Formula; Space group; Functional; Result; observed
silver gallium oxide; I-42d; r2SCAN; V/N 13.5 Å³/atom; AgGaO2 (Pna21): volume = 13.59 Å³/atom (293 K, diffraction)
CoLa₂F₈; C2/m; r2SCAN+U; site-averaged Co spin moment (incl. induced contributions) 3 μ_B; -